{"formula": "trigonal tungsten(VI) oxide (WO3)", "sg": "P31c", "experiment": "WO3 (P21/c): volume = 13.24 Å³/atom (diffraction)", "xc": "r2SCAN+rVV10", "atomic volume [A^3/atom]": 14.6}